Simulation summary

r²SCAN gives P2O5 (phosphorus pentoxide) (P321) a volume per atom of 12.8 Å³/atom. In the lab, P2O5 (Pnma) shows a volume of 11.50 Å³/atom (233 K, diffraction).
r²SCAN predicts that RuLa3 (I-42m) has a volume per atom of 29.8 Å³/atom.
r²SCAN gives NbTl3Te4 (I-43m) a volume per atom of 36.9 Å³/atom.
HSE06 predicts that Th2N2Se (P-3m1) has a volume per atom of 20.1 Å³/atom.
r2SCAN+rVV10 gives CdLiPS4 (I-4) a volume per atom of 23.0 Å³/atom.
r2SCAN+rVV10 gives Hg3SbS4Cl (R3) a volume per atom of 26.2 Å³/atom.
r2SCAN+rVV10 predicts that Zn2InAsSe2 (P3m1) has a volume per atom of 24.5 Å³/atom.
r²SCAN gives Os3Ti2Hf (P4/mmm) a volume per atom of 15.4 Å³/atom.